{"formula": "rhombohedral PbGe3", "sg": "R-3m", "xc": "MACE-MPA-0 (machine-learned potential)", "remark": "without LO-TO splitting", "highest optical phonon frequency at Γ [cm^-1]": 248}
{"formula": "cubic W3Fe", "sg": "Fm-3m", "xc": "SevenNet-l3i5 (machine-learned potential)", "remark": "not the ground state; without LO-TO splitting", "highest optical phonon frequency at Γ [cm^-1]": 157}
{"formula": "L21 MnCo2Sn", "xc": "LDA", "net spin moment [μB/atom]": 1.25, "measured": "saturation moment per atom = 1.27 μB (saturation magnetisation)"}
{"formula": "tetragonal Li4OBr2", "sg": "I4/mmm", "case": "ε_[110] = +0.75%, uniaxial", "xc": "HSE06", "atomic volume [Å^3/atom]": 15.1}
{"formula": "tetragonal Li3UO4", "sg": "I4/mmm", "case": "ε_[100] = +2%, uniaxial", "xc": "r2SCAN", "remark": "doubtful; without LO-TO splitting", "highest optical phonon frequency at Γ [cm^-1]": 608}
{"formula": "trigonal Cd3MgSe3Te", "sg": "P3m1", "xc": "r²SCAN-L", "formation energy from the elements [eV atom⁻¹]": -0.79}
{"formula": "rhombohedral In3GaSb4", "sg": "R3m", "xc": "HLE17", "DOS near EF (about ±0.2 eV) [states/eV per atom]": 0.040}
{"formula": "triclinic LiSe", "sg": "P-1", "xc": "PBEsol", "remark": "without LO-TO splitting", "highest optical phonon frequency at Γ [cm^-1]": 355}
{"formula": "RuCu8", "sg": "I4/mmm", "case": "at 12 GPa", "xc": "PBEsol", "DOS near EF (about ±0.2 eV) [states/eV per atom]": 0.643}
{"formula": "tetragonal VIr2Rh", "sg": "P4/mmm", "case": "-1% isotropic strain within the (110) plane", "xc": "BEEF-vdW", "lowest zone-center optical phonon frequency (negative if imaginary) [cm^-1]": 119.2}
{"formula": "rhombohedral K5H4F", "sg": "R-3m", "xc": "LDA", "theoretical E_gap [eV]": 3.04}
{"formula": "tetragonal Li2PbGeS4", "sg": "I-42m", "xc": "r²SCAN+rVV10+SOC", "formation energy from the elements [eV atom⁻¹]": -0.98}